Simulation summary

PBEsol+DMFT run on W3VSe8 (space group Pmm2, #25), -0.5% biaxial strain in the (010) plane finished: largest paramagnetic-state d-shell local moment at long times = 0.375 μB, max. instantaneous d moment = 1.847 μB, quasiparticle mass enhancement 1/Z = 1.252
rSCAN run on NbAs (space group I41md, #109) finished: mean atomic volume = 17.5 Å³/atom [experimental value: volume = 17.39 Å³/atom (diffraction)]
PET-OMat-S (machine-learned potential) run on Al4P2AsSb (space group P3m1) (remark: without LO-TO splitting) finished: highest Γ-point phonon frequency = 421 1/cm
DFT (PBEsol) run on NbSr2N3 (space group C2/c, #15) finished: calculated minimum direct band gap = 2.350 eV
r2SCAN meta-GGA run on Sn2Ni3Cu2 (space group C2/m, #12), -1.5% biaxial strain in the (001) plane finished: near-Fermi-level density of states (DOS, window half-width ≈ 0.2 eV) = 0.518 states/eV per atom, strain energy = 3.454 meV atom⁻¹, mean in-plane normal stress in the tension-positive convention = -2.386 GPa
HSE06+D3(BJ) run on C6HF5O (space group Cc), -2% uniaxial strain along [100] (remark: doubtful: the cell isn't fully relaxed) finished: calculated minimum direct band gap = 4.351 eV, strain energy = 0.053 meV atom⁻¹, uniaxial normal stress (compression negative) = -0.083 GPa
DFT (PBEsol) run on NiAs-type NbS, at 5 GPa finished: mean atomic volume = 14.8 Å³/atom [experimental value: NbS (P63/mmc) at ambient pressure: volume = 15.42 Å³/atom (diffraction)]
HSE06 hybrid DFT run on CrLiCs2F6 (space group P-3m1, #164) finished: magnetic moment = 0.30 μ_B/atom